1. AlYO₃ (Imma), under an applied pressure of 9 GPa: PBE volume 9.9 Å³ per atom; vs lab value: AlYO3 (P63/mmc) at ambient pressure: volume 12.34 Å³/atom (diffraction)
2. antifluorite PbMg₂, -3% strain applied along the [001] axis: PBEsol volume 26.2 Å³ per atom; vs lab value: unstrained PbMg2 (Fm-3m): volume 26.38 Å³/atom (293 K, diffraction)
3. GaS (R-3m): LDA volume 20.9 Å³ per atom; vs lab value: GaS (P63/mmc): volume 21.57 Å³/atom (diffraction)
4. InB₃N₄ (P4̄3m): PBE volume 8.1 Å³ per atom
5. GeBiSbTe₄ (I4̄m2): MACE-MPA-0 (machine-learned potential) volume 33.2 Å³ per atom
6. CuPt-ordered In₂PAs (R3m): PBEsol volume 26.8 Å³ per atom
7. PdMnF₄ (Cmmm): PBEsol volume 13.2 Å³ per atom
8. Sn₂CaSb₂ (I4/mmm), under an applied pressure of 4 GPa: PET-OMat-S (machine-learned potential) volume 28.5 Å³ per atom
9. InS (R3m): PBE+D3(BJ) volume 26.2 Å³ per atom; vs lab value: InS (Pnnm): volume 23.29 Å³/atom (diffraction)
10. TiOS (P-4m2): PET-OMAD-S+D3(BJ) (machine-learned potential) volume 16.2 Å³ per atom
11. K₂ClBr (R3̄m): r²SCAN volume 33.5 Å³ per atom
12. LuNaO₂ (R3̄m): PET-MAD-S 1.6+D3(BJ) (machine-learned potential) volume 12.7 Å³ per atom
13. AlBaSi (P6̄m2), -0.5% (0001) biaxial strain: r2SCAN+D3(BJ) volume 27.4 Å³ per atom
14. ilmenite-type NiMnO₃, +0.8% (0001) biaxial strain: PET-OMat-S (machine-learned potential) volume 10.0 Å³ per atom
15. Hf3ZrN4 (Cmmm): PBE volume 11.8 Å³ per atom
16. CuPt-ordered InGaAs2 (R3m), +2.4% biaxial strain in the (0001) plane: PBEsol volume 26.4 Å³ per atom
17. TiPbO₂S (Amm2), under an applied pressure of 4 GPa: LDA volume 14.6 Å³ per atom
18. Cu2ZnGeTe4 (I-4): MACE-MPA-0 (machine-learned potential) volume 28.4 Å³ per atom
19. Re₂CoLiO₈ (C2/c): PBE+U volume 11.6 Å³ per atom
20. AlTa₃C₂ (P6₃/mmc), +3% strain applied along the [0001] axis: MACE-MPA-0 (machine-learned potential) volume 13.3 Å³ per atom; vs lab value: unstrained AlTa3C2 (P63/mmc): volume 13.32 Å³/atom (293 K, diffraction)
21. WMoO4 (P-421m): MACE-MPA-0 (machine-learned potential) (remark: doubtful: it relaxed to a cell whose proportions differ from the given one's by over 8%) volume 12.5 Å³ per atom
22. rock-salt InN: PET-OMAD-S (machine-learned potential) volume 12.6 Å³ per atom; vs lab value: InN (P63mc): volume 15.39 Å³/atom (diffraction)
23. HgCd₄S₅ (I4̄m2): LDA volume 24.2 Å³ per atom
24. C14 Mn₂Ti: PBEsol volume 12.2 Å³ per atom; vs lab value: volume 13.27 Å³/atom (diffraction)